LaCuCoP2 [I-4m2], (100) surface, 7.9 Å film by LDA → work function 4.1 eV
Ta-W-Co compound Ta3WCo6 [P1, #1] by r²SCAN → density of states within about 0.4 eV of the Fermi level 0.821 states/eV per atom, energy of mixing from Ta2Co3 and W2Co3 in the Fdd2 structure -3.835 meV/atom
ordered CdS0.25Se0.75 [Pm, #6], neutral S_{i}, 32-atom cell, from the pure elements by LDA (remark: doubtful: it includes the strain energy of another functional's geometry) → formation energy 1.0 eV
CaCu3Si4O12 [Im-3] by GGA-PBEsol → largest spin moment on one atom 0.623 μB, Poisson's ratio (Hill average) 0.230, longitudinal speed of sound in a polycrystal 9.635 km/s, transverse speed of sound in a polycrystal 5.706 km/s, elastic Debye temperature 927.1 K
LaAlGe2 (lanthanum aluminum germanide) [Cmcm, #63], (001) face, 7.1 Å film by r²SCAN → mean distance to the nearest neighbour 2.677 Å, distance between the film's outermost nuclei 4.910 Å, shortest distance between two atoms 2.480 Å
hafnium disulfide, Se_{S} in a sheet, 1 in 24 by PBE0@PBE → electron affinity 4.4 eV
Mn-Co-Rh-Al compound Mn2Co5RhAl8 [I4/mmm, #139] by GGA-PBEsol → formation energy -0.6 eV per atom
Sr-Mg-Y compound SrMg5Y4 [P4/mmm, #123], neutral V_{Mg} (site 3 of 3), 40-atom cell by HSE → density of states within about 0.4 eV of the Fermi level 0.834 states/eV per atom
Mn2FeAl3 [P4/mmm], (110) surface, 4.0 Å film by vdW-DF → magnetic moment 1.3 μB per atom
In4SbSe3 [I4/mmm, #139] by GGA-PBEsol → lowest optical phonon at the zone centre (negative if imaginary) 36.45 cm⁻¹
Mg3Hf2TaN6 (magnesium hafnium tantalum nitride) [C2/m, #12], (100) face, 6.6 Å film by GGA-PBEsol → density of states within about 0.2 eV of the Fermi level 0.219 states/eV per atom
Ge4SSe3 [Cmc21], sheet, 2 layers by LDA (remark: doubtful) → electron affinity 3.9 eV
Ca2AuN [Cmcm], (110) surface, 10.3 Å film by HSE06+D3(BJ) → theoretical band gap 0.3 eV
SnPt2O6 (tin platinum oxide), neutral V_{Pt} in a sheet, 27-atom cell by revTPSS → net spin moment of the cell 0.000 μB, largest spin moment on one atom 0.424 μB
InGa6P7 (indium gallium phosphide) [Imm2, #44], neutral V_{Ga} (site 3 of 3), 28-atom cell, from the pure elements by GGA-PBEsol → formation energy 4.2 eV
Mo2NbS2Se4 [Cm, #8] by r²SCAN → theoretical band gap 0.0 eV
C2OTi3 [C2/m, #12] by r²SCAN+SOC → density of states within about 0.4 eV of the Fermi level 0.329 states/eV per atom
Y-In-Sn compound YInSn [P3m1, #156], (11-20) face, 11.4 Å film by HSE → work function 4.0 eV
CdCl2-type cobalt chloride, two-dimensional crystal, 2 layers by LDA → magnetic moment 1.0 μB per atom
CaInAlS4 (calcium indium aluminum sulfide) [Cmcm, #63], neutral H_{i}, 28-atom cell, from the pure elements by LAK (remark: doubtful: it includes the strain energy of another functional's geometry) → formation energy 1.6 eV
MgRuIrGe (magnesium ruthenium iridium germanide) [F-43m, #216], Li_{Mg}, 1 in 8 by r²SCAN → density of states within about 0.4 eV of the Fermi level 0.463 states/eV per atom
Cu2Al, (10-10) film, about 11 Å thick ({211} on the underlying cubic axes), with Ag for the outermost Al by HSE → density of states within about 0.2 eV of the Fermi level 0.225 states/eV per atom
HfTi3VN5 (hafnium titanium vanadium nitride) [R3m, #160], Fe_{V}, 1 in 4 by r²SCAN (remark: doubtful: two programs disagree under PBEsol) → substitution energy 1.4 eV
Ti-Ag-Al compound TiAg2Al9 [P4/mmm, #123], Mg_{Ag}, 1 in 8 by r²SCAN → substitution energy -0.3 eV
Sc5SiTe4 [I4/m, #87], (100) face, 18.2 Å film by HSE12s → density of states within about 0.2 eV of the Fermi level 0.379 states/eV per atom
stannite-type Cu2HgSe4Sn by GGA-PBEsol → volume 24 Å³ per atom; vs lab value: volume 24.25 Å³/atom (diffraction)
stannite Cu2ZnGeSe4 [I-42m] by HSEsol+SOC (remark: doubtful) → theoretical widest gap near the Fermi level 0.821 eV; vs lab value: Cu2ZnGeSe4 (tetragonal): band gap 1.63 eV
Ra2MgF6 (radium magnesium fluoride) [I4/mmm, #139], (100) face, 8.2 Å film by HSE12 → electron affinity 1.2 eV
BaSrBiF2 (barium strontium bismuth fluoride) [I4mm, #107], (100) face, 8.2 Å film by GGA-PBEsol → work function 2.7 eV
Sc-Ir-Co compound Sc2IrCo [Fm-3m, #225], (110) face, 11.1 Å film by GGA-PBEsol (remark: doubtful: the cells may be in different spin or electronic states, so their differences needn't come from the stated change) → density of states within about 0.2 eV of the Fermi level 0.789 states/eV per atom
K2PdS2 [Immm], (100) surface, 5.4 Å film by r²SCAN → surface energy 0.9 J/m²
YPt2GaGe (yttrium platinum gallium germanide) [P4/nmm, #129] by SevenNet-l3i5 (machine-learned potential) (remark: doubtful: it relaxed to a cell whose proportions differ from the given one's by over 8%) → elastic constant C44 26.88 GPa, Poisson's ratio (Hill average) 0.417, longitudinal speed of sound in a polycrystal 3.707 km/s, transverse speed of sound in a polycrystal 1.396 km/s, elastic Debye temperature 177.9 K